Calculated properties

[DFT-r2SCAN] SrMgSbH (space group P3m1): volume = 24 Å³ per atom
[r2SCAN+rVV10] TlInCl2 (space group Pmmn): volume = 29 Å³ per atom
[r2SCAN+rVV10] CsYCdTe3 (space group Cmcm): volume = 37 Å³ per atom
[DFT-r2SCAN] Mg2InB3 (space group R-3m): volume = 13 Å³ per atom
[DFT-r2SCAN] Rb2Be2Si2O7 (space group Pnn2): volume = 15 Å³ per atom
[DFT-r2SCAN] ThCoP (space group P-6m2): volume = 18 Å³ per atom
[DFT-r2SCAN] Nb3SbS6 (space group P-62m): volume = 21 Å³ per atom
[r2SCAN+rVV10] YSi2 (space group P4_2/mmc): volume = 19 Å³ per atom; vs observed: YSi2 (P6/mmm): volume = 17.71 Å³/atom (diffraction)
[r2SCAN+rVV10] KMgH2F (space group P4/mmm): volume = 12 Å³ per atom
[DFT (LDA)] ZrRu2Be (space group Fm-3m): volume = 14 Å³ per atom
[r2SCAN+rVV10] BeF2 (space group P6_3mc): volume = 15 Å³ per atom; vs observed: BeF2 (P6222): volume = 12.43 Å³/atom (diffraction)
[r2SCAN+rVV10] K2NaBP2 (space group C2/m): volume = 27 Å³ per atom; vs observed: volume = 27.16 Å³/atom (diffraction)
[DFT-PBE] NaIn2Sn (space group P4/mmm): volume = 27 Å³ per atom
[DFT-r2SCAN] Co2Ni3B4 (space group Immm): volume = 8 Å³ per atom
[DFT-r2SCAN] AgSeS (space group P2/m): volume = 22 Å³ per atom
[DFT-r2SCAN] SrCu2As2 (space group I4/mmm): volume = 19 Å³ per atom
[DFT-r2SCAN] Na2BeSbH (space group R3m): volume = 19 Å³ per atom
[DFT-r2SCAN] Ca2Pd2Cu (space group Immm): volume = 21 Å³ per atom
[DFT-r2SCAN] OsBeGe (space group P4/nmm): volume = 13 Å³ per atom
[DFT-r2SCAN] LiGaSiTe4 (space group I-4): volume = 32 Å³ per atom
[r2SCAN+rVV10] Rb4Hg3Sn3F18 (space group C2/m): volume = 17 Å³ per atom
[DFT-r2SCAN] BaTiS3 (space group Pnma): volume = 22 Å³ per atom; vs observed: BaTiS3 (P63/mmc): volume = 22.92 Å³/atom (diffraction)
[DFT-PBEsol] RaPb3 (space group P6_3/mmc): volume = 35 Å³ per atom
[DFT-r2SCAN] KTlAl2Te4 (space group I-4): volume = 36 Å³ per atom